Computed values

compound	symmetry	system	functional	remark	result	observed
Sr<sub>2</sub>UCu<sub>2</sub>S<sub>5</sub>	C2/m, monoclinic	[001] axis strained uniaxially by +3%	HSE06 hybrid DFT	-	calculated E<sub>g</sub> 1.49 eV	-
ZrTa<sub>5</sub>Si<sub>4</sub>	P4/m, tetragonal	-	r2SCAN meta-GGA	-	D<sub>calc</sub> 11.46 g/cm3; mean nearest-neighbour distance 2.552 angstrom; lattice constant a 6.787 angstrom; c-axis lattice parameter 3.487 angstrom; average distance from the Zr site to its 4 nearest neighbors 2.692 angstrom	-
C<sub>6</sub>H<sub>12</sub>Se<sub>2</sub>	P-1, triclinic	-	BLYP+D3	doubtful	hole conductivity effective mass (directional harmonic mean) 4.275 m₀	-
orthorhombic perovskite strontium zirconium trioxide	Pnma, orthorhombic	biaxial ε<sub>∥</sub> = +1%, (100) plane	r2SCAN meta-GGA	-	effective mass of electrons 0.68 m₀	-
Mg<sub>2</sub>Sc<sub>3</sub>GaO<sub>8</sub>	R-3m, rhombohedral	-	HSE06 hybrid DFT	-	calculated E<sub>g</sub>^dir 5.459 eV	-
Ca<sub>2</sub>PH	P4/nmm, tetragonal	-	HSE06 hybrid DFT	-	bulk modulus B 54 GPa	-
MgPtNiIn	F-43m, cubic	-	HSEsol	-	electronic density of states near the Fermi level (within about 0.2 eV) 0.367 states/eV per atom; mean Fermi speed 9.434 10⁵ m/s	-
MnAl (manganese aluminum)	Pm-3m, cubic	biaxial ε<sub>∥</sub> = +2.4%, (001) plane	MN12-SX	-	calculated E<sub>g</sub> 0.00 eV	-
ZrSnSSe<sub>3</sub>	-	2D sheet	HSE06 hybrid DFT	-	calculated E<sub>g</sub> 0.57 eV	-
CrHf<sub>2</sub>NbN<sub>4</sub>	I-4m2, tetragonal	-	HSE06 hybrid DFT	-	largest on-site spin moment 3.314 Bohr magnetons	-
Au4Zn4Ge	I4/mmm	-	DFT (PBEsol)	-	C<sub>33</sub> 138.1 GPa; C<sub>44</sub> 6.25 GPa; Poisson's ratio from the Hill-averaged bulk and shear moduli 0.468	-
SnIrSSe<sub>3</sub>	Pm, monoclinic	-	r2SCAN+rVV10	-	electronic density of states near the Fermi level (within about 0.2 eV) 0.427 states/eV per atom; modulus of rigidity (Hill average) 30.33 GPa; Young's modulus E in the Hill approximation 77.24 GPa; Poisson's ratio from the Hill-averaged bulk and shear moduli 0.273	-
BaSrFe4O8	P-31m	-	BEEF-vdW	not the ground state	magnetization M 1.43 μB/atom	-
CaSnC<sub>2</sub>O<sub>6</sub>	R-3, rhombohedral	biaxially strained by +3% in the (0001) plane, cell otherwise fixed	DFT-LDA	-	hole conductivity effective mass (directional harmonic mean) 2.401 m₀; strain-induced change in total energy 15.65 meV per atom; average in-plane normal stress (+ tensile, − compressive) 6.244 GPa	-
CdH<sub>12</sub>TeO<sub>9</sub>	R3, rhombohedral	under an applied pressure of 4.5 GPa	HSE06 hybrid DFT	-	calculated E<sub>g</sub> 5.86 eV	-
PtZn<sub>8</sub>	I4/mmm, tetragonal	-	MVS	-	electronic density of states near the Fermi level (within about 0.2 eV) 0.218 states/eV per atom	-
NiAgAl4	P3m1	-	PET-OMat-S (machine-learned potential)	-	modulus of rigidity (Hill average) 36.41 GPa; Young's modulus E in the Hill approximation 97.23 GPa; C<sub>11</sub> 132.0 GPa; C<sub>12</sub> 75.05 GPa; C<sub>13</sub> 74.09 GPa; C<sub>33</sub> 183.1 GPa	-
α-ditantalum carbide	-	biaxially strained by +3% in the (11-20) plane, cell otherwise fixed	TASK	doubtful	mean Fermi speed 4.608 10⁵ m/s	-
Cs<sub>2</sub>BeSi	Cmcm, orthorhombic	-	DFT (PBEsol)	-	min. optical phonon freq. at Γ (imag. as negative) 37.10 cm^-1	-
kagome iron monogermanide	-	[11-20] axis strained uniaxially by +2.4%	PBEsol+DMFT	-	largest lasting magnetic moment of any d shell in the paramagnetic regime 1.291 Bohr magnetons; maximum instantaneous local moment of a d shell 2.024 Bohr magnetons; mass enhancement m*/m 2.721	-
CrGa	Fd-3m, cubic	with the lattice vectors of CrAl	HSE06 hybrid DFT	-	calculated E<sub>g</sub> 0.00 eV	-
C<sub>10</sub>H<sub>22</sub>MgN<sub>4</sub>O<sub>16</sub>P<sub>4</sub>	P-1, triclinic	under an applied pressure of 8 GPa	rVV10	-	atomic volume 7.7 Å³ per atom	C10H22MgN4O16P4 (P-1) at ambient pressure: volume 9.42 Å³/atom (294 K, diffraction)
Sr<sub>2</sub>Al<sub>2</sub>O<sub>5</sub>	Immm, orthorhombic	-	DFT-LDA	-	hole conductivity effective mass (directional harmonic mean) 1.620 m₀	-
NbW<sub>3</sub>S<sub>5</sub>Te<sub>3</sub>	P3m1, trigonal	-	HSE06+D3(BJ)	-	electronic density of states near the Fermi level (within about 0.4 eV) 0.213 states/eV per atom	-
CuO<sub>2</sub> (copper dioxide)	R-3m, rhombohedral	-	SevenNet-0 (machine-learned potential)	doubtful: it includes the strain energy of another functional's geometry	total-energy difference E − E_Cmcm -7.83 meV per atom	-
W<sub>2</sub>RuPt<sub>2</sub>Si<sub>4</sub>	P3m1, trigonal	-	r2SCAN+rVV10	-	atomic volume 16.3 Å³ per atom	-
ordered Ta<sub>0.25</sub>Nb<sub>0.75</sub>Ni<sub>2</sub>Cu	Fmm2, orthorhombic	under an applied pressure of 10 GPa	DFT (PBEsol)	-	electronic density of states near the Fermi level (within about 0.4 eV) 0.594 states/eV per atom	-
YTaO<sub>4</sub> (yttrium orthotantalate)	Cmc2<sub>1</sub>, orthorhombic	-	DFT-LDA	-	calculated E<sub>g</sub> 3.48 eV	YTaO4 (phase not stated): optical gap 5.2 eV (luminescence excitation spectrum)
Nb<sub>5</sub>Fe	P4/mmm, tetragonal	-	r2SCAN meta-GGA	-	magnetization M 0.10 μB/atom	-
Cs<sub>2</sub>YbBrCl<sub>3</sub>	Cmcm, orthorhombic	-	r2SCAN+D4	doubtful: it includes the strain energy of another functional's geometry	energy per atom referenced to the Immm atomic arrangement -35.52 meV per atom	-
Cu2GeS3	Imm2	-	PET-OMat-S (machine-learned potential)	-	atomic volume 18.8 Å³ per atom	-
TlYbF3	Pm-3m	-	DFT (PBEsol)	-	absorption edge at α = 10 μm⁻¹ 4.476 eV; reflectance R at λ = 589 nm 9.345 %; refractive index n (λ = 589 nm) 1.881; imaginary part of the refractive index at 589 nm 0.000; refractive index n (λ = 193 nm) 2.058; imaginary part of the refractive index at 193 nm 0.880	-